DFT results

* C40 niobium disilicide: PET-OMat-S (machine-learned potential) average volume per atom 14.8 Å^3/atom [observed: volume = 14.60 Å³/atom (diffraction)]
* SnTiPb2O6 (Amm2), neutral O vacancy (site 5 of 5), relative to the pure elements, supercell of 30 atoms: WC (remark: doubtful: it includes the strain energy of another functional's geometry) energy of formation 2.47 eV
* TaW2Mo3 (Cmm2): EAM (force field) (remark: without LO-TO splitting) ω_max(Γ) 271 cm^-1
* Fe2P-type Pt2Ge (P-62m): SevenNet-0 (machine-learned potential) enthalpy of formation -0.36 eV per atom